Simulation summary

Crystal & Space group & System & experiment & Method & Computed band gap [eV] \\
\hline
Nb5Cr & Cmmm & - & - & LAK & 0.00 \\
HfZrPdS$_6$ & P1, no. 1 & - & - & HSEsol & 1.47 \\
BaSrZn6In & P3m1 & - & - & r2SCAN & 0.00 \\
Ti3RuZn2 & P4/mmm & +3% uniaxial strain along [001] & - & PBEsol & 0.00 \\
NbV$_2$Sn & Ama2, no. 40 & - & - & HISS+SOC & 0.00 \\
MgZn3O4 & Pm & +1.5% uniaxial strain along [001], other dimensions held & MgZn3O4 (alloy, P63mc): band gap 3.83 eV (film, optical absorption) & HSE06@PBE & 3.06 \\
MoRuAl & P$\bar{6}$m2, no. 187 & - & - & r²SCAN+rVV10 & 0.00 \\
titanium triselenide (TiSe$_3$) & Cmcm, no. 63 & P = 1 GPa & - & r²SCAN+D3(BJ) & 0.00 \\